Calculated properties

Pd7Pb (I4/mmm) / r²SCAN / mean atomic volume: 15.8 Å^3/atom
B<sub>2</sub>In<sub>2</sub>PAs<sub>3</sub> (Cm, #8) / r²SCAN / mean atomic volume: 20.0 Å^3/atom
LaPb<sub>3</sub> (R-3m, #166) / r²SCAN / mean atomic volume: 30.3 Å^3/atom; vs measured: LaPb3 (Pm-3m): volume = 29.52 Å³/atom (diffraction)
TaS<sub>2</sub>H (R3m, #160) / HSE06+D3 / mean atomic volume: 15.1 Å^3/atom
Cd8S2Te5Se (P1) / r²SCAN / mean atomic volume: 31.7 Å^3/atom
In<sub>2</sub>Al<sub>3</sub>P<sub>5</sub> (R3m, #160) / PET-OMat-S (machine-learned potential) / mean atomic volume: 23.0 Å^3/atom
WMo<sub>3</sub>S<sub>8</sub> (P-6m2, #187) / LDA / mean atomic volume: 16.9 Å^3/atom
Ca<sub>2</sub>CoO<sub>3</sub> (P-3m1, #164) / rigid-ion Morse (force field) / mean atomic volume: 12.3 Å^3/atom; vs measured: Ca2CoO3 (Cm): volume = 19.71 Å³/atom (diffraction)
KBr<sub>3</sub> (P-1, #2) / HSE / mean atomic volume: 40.7 Å^3/atom
Si<sub>2</sub>CGe (Fmm2, #42), uniaxial strain ∥ [001]: -2.4% / SCAN+rVV10 / mean atomic volume: 16.0 Å^3/atom
Ba<sub>2</sub>ZnSeO<sub>6</sub> (Fm-3m, #225) / r²SCAN / mean atomic volume: 12.7 Å^3/atom
VW<sub>3</sub>N<sub>4</sub> (Amm2, #38) / PET-OMAD-S (machine-learned potential) / mean atomic volume: 9.7 Å^3/atom